zinc-blende CdTe [F-43m, cubic], strained +0.75% in shear between [110] and [001] | r2SCAN meta-GGA | E_strain 0.120 meV per atom | shear stress component 0.150 GPa
ordered AlP0.4Sb0.6 [I-4m2, tetragonal] | r2SCAN meta-GGA | hole eff. mass (directional harmonic avg.) 0.253 m₀
MgZn2AsClI2 [Pm] | HSE06 hybrid DFT | V/N 31.0 Å^3/atom
MgIn2Se4 [I-42m], -0.8% biaxial strain in the (110) plane | HSE06 hybrid DFT | theoretical lowest direct bandgap 1.964 eV | E_strain 0.797 meV per atom | mean in-plane normal stress in the tension-positive convention -0.558 GPa
InGaZnO4 [R3m] | DFT (PBEsol) (remark: without LO-TO splitting) | maximum zone-center phonon frequency (no LO-TO splitting) 626 1/cm
Ru3Pt2Ni [P4/mmm, tetragonal] | r2SCAN meta-GGA | density of electronic states g(E) within roughly 0.2 eV on either side of the Fermi level 1.192 states/eV per atom
Ga3NP2 [Imm2, orthorhombic], under biaxial strain of +1.6% in the (001) plane | DFT (PBEsol) | V/N 17.0 Å^3/atom
Ca2V2O7 [P-1, triclinic] | r2SCAN meta-GGA (remark: without LO-TO splitting) | maximum zone-center phonon frequency (no LO-TO splitting) 943 1/cm
Os2Se5 [C2/m] | rSCAN (remark: doubtful: it includes the strain energy of another functional's geometry) | formation enthalpy 0.13 eV/atom
CaZrP2O8 [P-3m1, trigonal] | MS-PBEl | theoretical VBM–CBM gap 3.95 eV
ordered Mg0.4Cd0.6S [R3m, rhombohedral], external pressure of 0.5 GPa | r2SCAN meta-GGA | minimum optical phonon frequency ω_min at the Γ point (imaginary modes negative) 31.10 1/cm | one-third of the trace of the high-frequency dielectric tensor 4.707 | long-wavelength refractive index n_∞ averaged over polarisation directions 2.170 | linear birefringence (e-ray index minus o-ray index) -0.013
Al2Se3 [R-3c, rhombohedral] | DFT (PBEsol) | formation enthalpy -0.81 eV/atom [measured: Al2Se3 (Cc): formation enthalpy = -566.8 kJ/mol (powder, 298 K, tabulated standard enthalpy of formation)]
ordered In0.8Al0.2P0.2Sb0.8 [R3m, rhombohedral] | PET-MAD-S 1.6 (machine-learned potential) | formation enthalpy -0.23 eV/atom
Zn2C [P6_3/mmc, hexagonal] | r2SCAN+SOC | V/N 13.9 Å^3/atom
MnNi4 [Immm, orthorhombic] | MACE-MPA-0 (machine-learned potential) | isotropic shear modulus μ (Hill approximation) 82.21 GPa | isotropic Young's modulus in the Voigt–Reuss–Hill (VRH) scheme 211.6 GPa | Poisson's ratio (Voigt–Reuss–Hill average) 0.287 | polycrystalline longitudinal sound velocity 5.683 km/s | shear sound speed (polycrystalline) 3.105 km/s | Debye temperature from elastic constants 459.6 K [measured: MnNi4 (alloy, Fm-3m): Young's modulus = 191 GPa (nanoindentation)]
stannite-type Cu2ZnGeTe4 | HSEsol | theoretical VBM–CBM gap 0.45 eV
ordered Al0.25Ga0.75OF [P-6m2, hexagonal] | HSE06 hybrid DFT | theoretical VBM–CBM gap 4.69 eV
LiCa2AgCl6 [R3] | r2SCAN meta-GGA | minimum optical phonon frequency ω_min at the Γ point (imaginary modes negative) 51.70 1/cm | one-third of the trace of the high-frequency dielectric tensor 2.926 | long-wavelength refractive index n_∞ averaged over polarisation directions 1.711 | linear birefringence (e-ray index minus o-ray index) -0.007
ordered Cd0.4Hg0.4Zn0.2Se [Imm2, orthorhombic] | AM05+U | theoretical VBM–CBM gap 0.00 eV
Pt4Sb [I4/m, tetragonal] | LAK | density of electronic states g(E) within roughly 0.2 eV on either side of the Fermi level 0.684 states/eV per atom
InNi2Sn [P4/mmm, tetragonal] | SCAN+rVV10 | density of electronic states g(E) within roughly 0.2 eV on either side of the Fermi level 0.306 states/eV per atom | average band velocity magnitude at E_F 7.948 10⁵ m/s
Cs2MgC2O6 [R-3m, rhombohedral] | DFT (PBEsol) (remark: doubtful: it relaxed to a cell whose proportions differ from the given one's by over 8%) | minimum optical phonon frequency ω_min at the Γ point (imaginary modes negative) 49.52 1/cm | one-third of the trace of the high-frequency dielectric tensor 2.759 | long-wavelength refractive index n_∞ averaged over polarisation directions 1.661 | linear birefringence (e-ray index minus o-ray index) -0.161
ordered In0.375Ga0.625Sb [R3m, rhombohedral] | PET-OMAD-S (machine-learned potential) | V/N 30.8 Å^3/atom
Zn3STe2 [P63mc] | HSE06 hybrid DFT | conduction-band effective mass 0.18 m₀